1. intermetallic Pt2In3 (space group P-3m1, No. 164): HSE06 near-Fermi-level density of states (DOS, window half-width ≈ 0.2 eV) 0.186 states/eV per atom, arithmetic mean of the Voigt and Reuss shear moduli 48.54 GPa, isotropic Young's modulus in the Voigt–Reuss–Hill (VRH) scheme 129.2 GPa, second-order elastic constant C11 178.2 GPa, second-order elastic constant C12 95.45 GPa, second-order elastic constant C13 91.45 GPa
2. ordered In0.5Al0.5P0.5As0.5 (space group P3m1, No. 156): LDA+SOC m_e* 0.07 m0
3. Ba2MnS3 (space group Pnma), on the lattice of Ba2ZnS3: PBEsol hole conductivity effective mass (directional harmonic mean) 0.761 m0, highest spin moment of any atom 3.792 μB; vs experiment: unstrained Ba2MnS3 (orthorhombic Pnma): ordered moment = 3.38 μB (single crystal, for Mn, 4 K, single-crystal neutron diffraction)
4. La2AsPO8 (space group I-4), +2% uniaxial strain along [100]: PBEsol atomic volume 13 A^3/atom
5. beryllium cadmium selenide BeCd4Se5 (space group I-4, No. 82): PBEsol hole conductivity effective mass (directional harmonic mean) 0.220 m0
6. Co2Ag2CuIr (space group C2/m): PBEsol+DMFT theoretical bandgap 0.0 eV
7. O (space group P42/mnm, No. 136): HSE06+D3(BJ) (remark: doubtful: it relaxed to a cell whose proportions differ from the given one's by over 8%) net magnetization 1.0 μB per atom
8. iron tin lead oxide FeSnPb2O6 (space group R-3, No. 148), R-3-type order, 0% pairs of dissimilar atoms: rVV10 net magnetization 0.2 μB per atom
9. NaAlSiSe4 (space group I-4, No. 82): PBEsol formation energy from the elements -0.7 eV per atom
10. intermetallic BaMn2Al2 (space group I4/mmm, No. 139): HSE12 near-Fermi-level density of states (DOS, window half-width ≈ 0.2 eV) 0.514 states/eV per atom, highest spin moment of any atom 4.723 μB
11. chromium oxide CrO2 (space group R3m, No. 160): HSE06+D3(BJ) theoretical minimum direct band gap 1.899 eV
12. ordered Ba0.8Ca0.2O (space group I4/m, No. 87): MACE-MPA-0 (machine-learned potential) K_0 66 GPa